Simulation summary

Calculations on GeSSe [I212121, No. 24] with TASK yield a conduction-band effective mass of 0.79 m₀.

Calculations on Cd2GeSiP4 [I-4, No. 82] with r²SCAN yield an ε_∞ (isotropic average) of 10.20 and an isotropically averaged refractive index n(λ → ∞) of 3.194.

Calculations on WPd2In [P4/mmm, No. 123] with PET-MAD-S 1.6 (machine-learned potential) yield a B_0 of 167 GPa.

With DFT-LDA, we obtain for MnSF [P3m1] (remark: not the ground state) a density of states N(E) averaged over approximately E_F ± 0.2 eV of 0.554 states/eV per atom, an average band velocity magnitude at E_F of 2.056 10⁵ m/s, a spin polarization near E_F of 58.97 % and a max. atomic spin moment m_s of 3.506 μ_B.

With rMS-RPBEl, we obtain for PtAgCu [P3m1, No. 156] a formation energy from the elements of -0.04 eV/atom.

Calculations on Zn3Ga3Te2SeI3 [P31m, No. 157] with rVV10 yield a formation energy from the elements of -0.51 eV/atom.

Calculations on LaLiSTe [R-3m] (-0.75% biaxial strain in the (10-10) plane) with GGA-PBEsol yield a lowest optical phonon frequency at Γ (imaginary shown as negative) of 51.19 cm^-1.

With r²SCAN, we obtain for Pd3Sn [Pmmn, No. 59] a mean atomic volume of 16.0 Å^3/atom. Measurements on Pd3Sn (Pm-3m) find a volume of 15.61 Å³/atom (diffraction).

Calculations on Fr6H2BrCl3 [Cm] with HSE yield a theoretical E_g of 3.55 eV.

With GGA-PBEsol, we obtain for MgGeN2 (magnesium germanium nitride) [Cm, No. 8] (remark: doubtful) a m_h* (harmonic average over directions) of 1.359 m₀.

With HSE03, we obtain for HfTaNbMo3 [Cmm2, No. 35] (same cell size and shape as TiTaNbMo3) a theoretical E_g of 0.00 eV.

With r2SCAN+D3(BJ)-ATM, we obtain for MgLuNO [Pmc21, No. 26] (same cell size and shape as MgLaNO) (remark: without LO-TO splitting) a highest Γ-point phonon frequency of 503 cm^-1.

Calculations on ZnN6 [C2] (-1.6% biaxial strain in the (001) plane) with GGA-PBEsol yield a lowest optical phonon frequency at Γ (imaginary shown as negative) of 46.99 cm^-1, an ε_∞ (isotropic average) of 3.131 and an isotropically averaged refractive index n(λ → ∞) of 1.769.

Calculations on IrN2 (iridium pernitride) [P21/c, No. 14] with SevenNet-l3i5 (machine-learned potential) yield a mean atomic volume of 9.4 Å^3/atom.

With r²SCAN, we obtain for NaCl (sodium chloride) [P42/mnm, No. 136] a static ε_r of 3.5. In the lab, NaCl (phase not stated) shows a static permittivity of 5.9 (at 60 Hz).

With GGA-PBEsol, we obtain for TiNiSi4 [R-3m, No. 166] a mean atomic volume of 14.4 Å^3/atom.

Calculations on ZrS2 (zirconium disulfide) [P63mc, No. 186] ((0001) in-plane biaxial strain of -3%) with rev-vdW-DF2 yield a lowest optical phonon frequency at Γ (imaginary shown as negative) of 23.02 cm^-1.

Calculations on GaAl2P3 [P3m1, No. 156] (-2.4% [0001] uniaxial strain) with HSE yield a theoretical direct band gap of 2.741 eV.

With r²SCAN, we obtain for Zr4NiPd [P4/mmm, No. 123] a density of states N(E) averaged over approximately E_F ± 0.2 eV of 0.766 states/eV per atom.

Calculations on Y3AlO [Pm-3m] with BEEF-vdW yield a B_0 of 85 GPa.

Calculations on Ga2AlSbAs2 [Cm, No. 8] with PET-OMAD-S (machine-learned potential) yield an isotropic shear modulus μ (Hill approximation) of 35.13 GPa, a polycrystalline Young's modulus (Hill) of 87.96 GPa, a polycrystalline Poisson's ratio ν (Hill average) of 0.252, a H_V (empirical estimate) of 5.305 GPa, a polycrystalline P-wave velocity of 4.637 km/s and a polycrystalline shear wave velocity of 2.671 km/s.

With GGA-PBEsol, we obtain for L12 VRh3 a ρ(300 K) of 10.3 uOhm cm.

With rMS-RPBEl, we obtain for TaW2Mo5 [I4/mmm, No. 139] a mean atomic volume of 15.9 Å^3/atom.

Calculations on Sr2Ca2SiGeO8 [C2, No. 5] with BLYP+D3(BJ) yield a formation energy from the elements of -3.12 eV/atom.

With MACE-MPA-0 (machine-learned potential), we obtain for Ca2MgTe3 [Cc, No. 9] (remark: without LO-TO splitting) a highest Γ-point phonon frequency of 223 cm^-1.

With PET-OMat-S (machine-learned potential), we obtain for BaCu2InS4 [I222, No. 23] a mean atomic volume of 22.8 Å^3/atom.

With PET-OMat-S (machine-learned potential), we obtain for ZrNb3C4 [Pmmm, No. 47] a formation energy from the elements of -0.63 eV/atom.

Calculations on LuScV2O8 [I-4m2, No. 119] with HISS yield a theoretical E_g of 5.21 eV.

Calculations on IrRhPt10 [C2/m, No. 12] ((001) in-plane biaxial strain of +4.5%) with r²SCAN yield a mean atomic volume of 15.4 Å^3/atom.

Calculations on ZnTlInSnP4 [I-4] with r2SCAN+rVV10 yield a m_h* (harmonic average over directions) of 0.124 m₀ and a mixing energy relative to ZnIn2SnP4 and ZnTl2SnP4 in the I-42m structure of 0.509 meV atom⁻¹.

With MACE-MPA-0 (machine-learned potential), we obtain for Ba2MgCdAu4Zn2 [C222, No. 21] a B_0 of 47 GPa.

With HSE, we obtain for ZrTe2 (zirconium ditelluride) [P21/m, No. 11] a theoretical direct band gap of 1.009 eV.